DFT results

Crystal & Space group & System & experiment & Theory & Remark & Result \\
\hline
LN-type SnZnO$_3$ & - & - & band gap 3.4 eV & HLE17 & - & computed widest gap in the density of states around E$_F$ 2.176 eV; computed HOMO-LUMO energy gap ΔE$_{HL}$ 2.176 eV \\
AuNa$_3$K$_2$O$_4$ & C2/m & - & - & DFT-PBEsol & - & computed widest gap in the density of states around E$_F$ 1.736 eV; computed HOMO-LUMO energy gap ΔE$_{HL}$ 1.736 eV \\
MgZn3S4 & P3m1 & neutral Zn vacancy (site 5 of 6), 48-atom cell & Zn0.75Mg0.25S (alloy, P63mc): band gap 3.95 eV (film, 300 K, optical transmission) & DFT-HSE06 & doubtful: the moment doesn't fit the electron count, so bands are partly filled on this k-mesh & computed widest gap in the density of states around E$_F$ 2.816 eV; computed HOMO-LUMO energy gap ΔE$_{HL}$ 0.000 eV; total spin moment per cell 1 μB; maximum spin magnetic moment on a single atom 0.390 μB \\
Sn$_2$HfS$_2$Se$_4$ & P3m1 & Cl substitutional on S (next to 3 Hf), substitution level 1/8 & - & r²SCAN+D3(BJ) & doubtful & computed widest gap in the density of states around E$_F$ 0.653 eV \\
Zn$_3$HgTe$_4$ & Pmm2 & Br substitutional on Te (next to 2 Hg and 2 Zn), substitution level 1/16 & - & DFT-r2SCAN & - & computed widest gap in the density of states around E$_F$ 1.032 eV; computed HOMO-LUMO energy gap ΔE$_{HL}$ 0.000 eV \\
SnCaSr$_2$Te$_4$ & P2/m & Al substitutional on Sn, substitution level 1/4 & - & HLE17 & doubtful & computed widest gap in the density of states around E$_F$ 0.903 eV \\
MoY$_6$O$_{12}$ & R$\bar{3}$ & Hf substitutional on Y, substitution level 1/12 & - & DFT-HSE06 & - & computed widest gap in the density of states around E$_F$ 1.904 eV; computed HOMO-LUMO energy gap ΔE$_{HL}$ 1.904 eV; total spin moment per cell 1 μB \\
SnTiBa$_2$O$_6$ & Fm$\bar{3}$m & - & - & B3LYP & - & computed widest gap in the density of states around E$_F$ 4.729 eV; computed HOMO-LUMO energy gap ΔE$_{HL}$ 4.729 eV \\
BaCrO4 & Pnma & - & band gap 2.63 eV (powder, UV-visible diffuse reflectance) & r²SCAN+rVV10 & - & computed widest gap in the density of states around E$_F$ 3.368 eV; computed HOMO-LUMO energy gap ΔE$_{HL}$ 3.368 eV \\
CaOF & C2/m & P substitutional on O, substitution level 1/8 & - & B3LYP & - & computed widest gap in the density of states around E$_F$ 2.046 eV; computed HOMO-LUMO energy gap ΔE$_{HL}$ 1.863 eV; total spin moment per cell 1 μB; maximum spin magnetic moment on a single atom 0.302 μB \\
K5SrNa2Ag4As4 & P1 & far pair & - & LAK & - & computed widest gap in the density of states around E$_F$ 1.293 eV; computed HOMO-LUMO energy gap ΔE$_{HL}$ 0.000 eV \\
ScLaGe$_2$O$_7$ & C2 & neutral missing O atom (site 2 of 4), cell size N$_{atoms}$ = 33 & - & MS0 & - & computed widest gap in the density of states around E$_F$ 3.559 eV; computed HOMO-LUMO energy gap ΔE$_{HL}$ 3.559 eV \\
K2Li2ZrTe4 & C222 & V substituting for Zr, 1 in 4 & - & DFT-HSE06 & doubtful: the step to a band edge, which was taken from another method's bands, may not hold here & computed widest gap in the density of states around E$_F$ 1.809 eV; computed HOMO-LUMO energy gap ΔE$_{HL}$ 1.809 eV \\
monoclinic VInO$_4$ & C2/m & Te substitutional on In (site 1 of 2), 12.5% Te substitution & - & GW (G₀W₀@r²SCAN) & doubtful & computed widest gap in the density of states around E$_F$ 2.010 eV \\
BiGaCo$_2$Nb$_2$ & I$\bar{4}$2d & neutral missing Bi atom, cell size N$_{atoms}$ = 24 & - & DFT-r2SCAN & - & computed widest gap in the density of states around E$_F$ 0.239 eV; computed HOMO-LUMO energy gap ΔE$_{HL}$ 0.000 eV \\
BaAl2S2Se2 & Cccm & As substituting for Se, 25% As & - & DFT-HSE06 & - & computed widest gap in the density of states around E$_F$ 2.237 eV; computed HOMO-LUMO energy gap ΔE$_{HL}$ 1.029 eV; total spin moment per cell 1 μB; maximum spin magnetic moment on a single atom 0.422 μB \\
BiAuK$_2$ & Cmcm & - & - & RS-DDH & - & computed widest gap in the density of states around E$_F$ 1.573 eV; computed HOMO-LUMO energy gap ΔE$_{HL}$ 1.573 eV \\
BaP$_3$ & C2/m & Sn substitutional on P (3-fold site), substitution level 1/24 & - & DD-r²SCANH & - & computed widest gap in the density of states around E$_F$ 0.717 eV; computed HOMO-LUMO energy gap ΔE$_{HL}$ 0.000 eV \\
AlB$_4$P$_3$As$_2$ & R3m & neutral missing Al atom, cell size N$_{atoms}$ = 70 & - & DFT-HSE06 & - & computed widest gap in the density of states around E$_F$ 0.303 eV; computed HOMO-LUMO energy gap ΔE$_{HL}$ 0.000 eV \\
monoclinic CaGe$_2$O$_5$ & - & Zn substitutional on Ge (6-fold site), substitution level 1/8 & - & DFT-HSE06 & - & computed widest gap in the density of states around E$_F$ 2.479 eV; computed HOMO-LUMO energy gap ΔE$_{HL}$ 1.933 eV; total spin moment per cell 2 μB; maximum spin magnetic moment on a single atom 0.759 μB \\
TiZrMgO$_5$ & Cmc2$_1$ & Sb substitutional on Ti, substitution level 1/6 & - & Hartree-Fock & doubtful & computed widest gap in the density of states around E$_F$ 8.850 eV \\
MoMg$_3$O$_6$ & R$\bar{3}$ & neutral H in an interstitial position, cell size N$_{atoms}$ = 40 & - & DFT-HSE06 & - & computed widest gap in the density of states around E$_F$ 2.563 eV; computed HOMO-LUMO energy gap ΔE$_{HL}$ 1.476 eV; total spin moment per cell 1 μB \\
trirutile-type Ta$_2$MgO$_6$ & - & Pb substitutional on Mg, substitution level 1/4 & Ta2MgO6 (P42/mnm): optical gap 4.28 eV (at an unstated temperature, from the absorption edge in transmission, on a single crystal) & B3LYP & - & computed widest gap in the density of states around E$_F$ 2.749 eV; computed HOMO-LUMO energy gap ΔE$_{HL}$ 2.749 eV \\
Hg$_3$MgSe$_2$Te$_2$ & Pmm2 & - & - & DFT-HSE06 & - & computed widest gap in the density of states around E$_F$ 0.415 eV; computed HOMO-LUMO energy gap ΔE$_{HL}$ 0.415 eV \\